- monoclinic O2Zr [P21/c, No. 14]: rigid-ion Morse (force field) energy relative to the fluorite structure -12.63 meV/atom
- AgCu2Ni [R-3m, No. 166]: PET-OMat-S (machine-learned potential) formation energy 0.12 eV per atom
- Mo2S3Se [P3m1, No. 156], -3% uniaxial strain along [0001]: PBE+D3(BJ) mean electron effective mass 0.56 electron masses
- ZrVP [Pnma], -1.5% biaxial strain in the (100) plane: r²SCAN lattice constant a 6.684 Å, lattice constant b 3.463 Å, lattice constant c 7.777 Å, density 6.389 g/cm³, mean distance to the nearest neighbour 2.496 Å, shortest distance from V to its first shell of neighbours 2.415 Å [experiment: ZrVP (Pnma): a = 6.602, b = 3.538, c = 7.908 Å (diffraction, on the paper's own axes)]
- CdMn3Te4 [P-3m1, No. 164], at 1.5 GPa: PBE volume 24.2 Å³ per atom
- As3Mg2Sn2 [R3m, No. 160], -1% biaxial strain in the (10-10) plane: PBEsol density of states within about 0.2 eV of the Fermi level 0.314 states/eV per atom
- anti-CdCl2-type Cs2O, -1.2% biaxial strain in the (0001) plane: PBE mean electron effective mass 0.45 electron masses
- GeKLi3O4 [P-1, No. 2], -1.5% biaxial strain in the (001) plane: PBE0@PBE calculated band gap 6.29 eV
- Ba3HfTi2O9 [P4/mmm], on the lattice of Ba3HfZr2O9: r²SCAN mean distance to the nearest neighbour 2.238 Å, mean distance from the Ti site to its 6 nearest neighbours 2.078 Å
- β-Cl2Mg [P-3m1, No. 164]: r2SCAN+rVV10 calculated band gap 6.33 eV [experiment: Cl2Mg (R-3m): band gap = 9.2 eV]
- C4Ta3W [C2/c, No. 15], -0.8% uniaxial strain along [100]: LDA lattice constant a 10.68 Å, lattice constant b 6.248 Å, lattice constant c 5.400 Å, density 15.15 g/cm³, mean distance to the nearest neighbour 2.181 Å, shortest distance from Ta to its first shell of neighbours 2.177 Å
- KYS2 [R-3m], +1% uniaxial strain along [11-20]: LAK (remark: doubtful) mean electron effective mass 0.59 electron masses
- Hf2ZrSi3N8 [P1], +2% biaxial strain in the (010) plane, other dimensions held: PBEsol mean distance to the nearest neighbour 1.814 Å, shortest distance from Zr to its first shell of neighbours 1.974 Å, longest distance from Zr to its first shell of neighbours 2.235 Å
- B3Ir2 [C2/m, No. 12], +0.75% uniaxial strain along [001]: PET-OMAD-S (machine-learned potential) energy relative to the unstrained cell 0.450 meV/atom, uniaxial stress, positive in tension 1.972 GPa
- AsNb2P [Pc, No. 7], -0.5% uniaxial strain along [100]: r²SCAN energy relative to the unstrained cell 0.499 meV/atom, uniaxial stress, positive in tension -1.792 GPa
- HfS4Zr [P-3m1, No. 164]: PBEsol hole mass (harmonic mean over directions) 0.630 m_e
- Pb8Se7Te [C2/m, No. 12], +2% biaxial strain in the (100) plane, other dimensions held: MACE-MPA-0 (machine-learned potential) energy relative to the unstrained cell 7.035 meV/atom, mean in-plane stress, positive in tension 1.758 GPa
- BiSScTe2, freestanding sheet, +3% biaxial strain in its plane: HSE06 (remark: doubtful: the step to a band edge, which was taken from another method's bands, may not hold here) ionization potential 6.54 eV
- FeCo2Ni [P4/mmm], +2% uniaxial strain along [100]: PET-OMat-S (machine-learned potential) energy relative to the unstrained cell 1.679 meV/atom, uniaxial stress, positive in tension 2.490 GPa
- CdCu4S8Sn2Zn [P-42m, No. 111], +0.5% biaxial strain in the (001) plane: PBEsol lattice constant a 5.479 Å, lattice constant c 10.75 Å, density 4.763 g/cm³, mean distance to the nearest neighbour 2.321 Å, shortest distance from Sn to its first shell of neighbours 2.448 Å, longest distance from Sn to its first shell of neighbours 2.448 Å
- AsIn [Pa-3, No. 205]: PET-OMat-S (machine-learned potential) volume 27.0 Å³ per atom [experiment: AsIn (F-43m): volume = 27.79 Å³/atom (diffraction)]
- Cu2InO4Sc [P-3m1, No. 164]: r²SCAN volume 13.2 Å³ per atom
- rutile SnO2 [P42/mnm], +1.6% uniaxial strain along [001]: HSE06 calculated smallest direct gap 2.716 eV [experiment: unstrained SnO2 (P42/mnm): band gap = 3.6 eV (300 K, optical)]
- Cl6Cs2PbSn [P4/m, No. 83], -3% uniaxial strain along [110]: PET-OMAD-S+D3(BJ) (machine-learned potential) energy relative to the unstrained cell 3.403 meV/atom, uniaxial stress, positive in tension -1.105 GPa
- AlN2Sc [P3m1, No. 156]: HSE06 calculated smallest direct gap 4.611 eV
- NiSi8Ti7 [Pm, No. 6]: SevenNet-l3i5 (machine-learned potential) lowest optical phonon at the zone centre (negative if imaginary) 103.6 cm⁻¹
- CsCl-type CuZr, +3% biaxial strain in the (111) plane: LDA (VWN) density of states within about 0.2 eV of the Fermi level 1.446 states/eV per atom, mean Fermi velocity 2.811 10⁵ m/s, largest spin moment on one atom 0.000 μB
- Au2CdY [Fm-3m, No. 225]: LDA density of states within about 0.2 eV of the Fermi level 0.533 states/eV per atom, mean Fermi velocity 7.300 10⁵ m/s
- Al2InN3 [P3m1, No. 156], +2% uniaxial strain along [11-20]: PET-OMat-S (machine-learned potential) (remark: without LO-TO splitting) highest zone-center phonon frequency 761 cm⁻¹
- Cd2HgS2Se [P3m1], +1.6% biaxial strain in the (0001) plane: PBE volume 28.1 Å³ per atom
- Pt: PBEsol elastic constant C44 72.42 GPa [experiment: C44 = 76.5 GPa (fcc)]
- demicheleite-(Br) (BiBrS), +2% biaxial strain in the (010) plane: r2SCAN+D4 volume 28.5 Å³ per atom [experiment: unstrained BiBrS (Pnma): volume = 26.00 Å³/atom (diffraction)]